Calculated properties

Ba2AgWO6 [I4/mmm] by r²SCAN → formation energy per atom -2.35 eV atom⁻¹
lithium lutetium copper arsenide Li7Lu3Cu2As6 [P-3m1] by r²SCAN → formation energy per atom -1.00 eV atom⁻¹
intermetallic NbRh [Pmma] by GGA-PBE → formation energy per atom -0.40 eV atom⁻¹
sodium thallium lead oxide NaTlPbO2 [C2/m] by r²SCAN+rVV10 → formation energy per atom -1.20 eV atom⁻¹
zirconium iridium boride ZrIr3B4 [P6_3/m] by GGA-PBE → formation energy per atom -0.53 eV atom⁻¹
sodium bifluoride (NaHF2) [Fdd2] by GGA-PBE → formation energy per atom -2.22 eV atom⁻¹ [expt.: NaHF2 (R-3m): formation enthalpy = -920.27 kJ/mol (298 K)]
Ge2TeSe [Pmc2_1] by r²SCAN+D4 → formation energy per atom -0.10 eV atom⁻¹
η-Mo3Fe3N [Fd-3m] by r²SCAN → formation energy per atom -0.13 eV atom⁻¹
BeMoO4 [P63] by r²SCAN → formation energy per atom -2.36 eV atom⁻¹
Ta2VPN [Cmcm] by r²SCAN → formation energy per atom -0.97 eV atom⁻¹
lithium yttrium bromide LiYBr [R-3m] by r²SCAN+D4 → formation energy per atom -0.96 eV atom⁻¹
MoRhGe [P-62m] by r²SCAN → formation energy per atom -0.21 eV atom⁻¹
lithium rhenium oxide Li5ReO6 [C2/m] by r²SCANh → formation energy per atom -2.13 eV atom⁻¹
intermetallic Gd8Mg5Ni4 [P2/m] by r²SCAN → formation energy per atom -0.15 eV atom⁻¹
intermetallic Ba2MgBi6 [Fm-3m] by r²SCAN+rVV10 → formation energy per atom -0.47 eV atom⁻¹
CuOCN [R3m] by r²SCAN+rVV10 → formation energy per atom -0.24 eV atom⁻¹
cadmium manganese selenide CdMnSe2 [Pna2_1] by r²SCAN+rVV10 → formation energy per atom -0.82 eV atom⁻¹
CuBr2 [C2/m] by rev-vdW-DF2 → formation energy per atom -0.31 eV atom⁻¹ [expt.: formation enthalpy = -142 kJ/mol, or -0.491 eV/atom (monoclinic)]
Sr2Ge3O8 [P-1] by HSE → formation energy per atom -2.20 eV atom⁻¹
cobalt vanadium oxide CoVO3 [P-1] by r²SCAN+U → formation energy per atom -2.00 eV atom⁻¹
barium silver iron oxide BaAgFe4O8 [C2/m] by r²SCAN+U → formation energy per atom -1.66 eV atom⁻¹
phosphoryl fluoride (POF3) [P2_1/c] by r²SCAN+D4 → formation energy per atom -2.64 eV atom⁻¹
lanthanum osmium iodide La6OsI10 [P-1] by r²SCAN+rVV10 → formation energy per atom -1.52 eV atom⁻¹
mcconnellite (cuprous chromite) by r²SCAN → formation energy per atom -1.76 eV atom⁻¹ [expt.: formation enthalpy = -670.8 kJ/mol, or -1.738 eV/atom (delafossite 3R, powder, 298 K, third-law analysis of literature emf data with measured heat capacity)]